First-principles data

Compound & Space group & Case & Method & Result & measured \\
\hline
Cu & Fd-3m & - & DFT-PBE & average volume per atom 12.7 A^3/atom & Cu (Fm-3m): volume 11.60 Å³/atom (diffraction) \\
aluminum telluride & R3 & +4.5% shear strain between [1-100] and [0001] & DFT-PBE & E_strain 2.229 meV atom⁻¹; shear stress σs 0.483 GPa & - \\